Computed values

La₂Hf₂O₇ pyrochlore | r2SCAN meta-GGA | energy required to separate the solid into free neutral atoms: 7.53 eV/atom
tetragonal Mn₂Sb | r2SCAN0 | E_form: -0.24 eV/atom [observed: formation enthalpy -27 kJ/mol, or -0.095 eV per atom (give or take 0.015, at 298 K, by direct synthesis calorimetry)]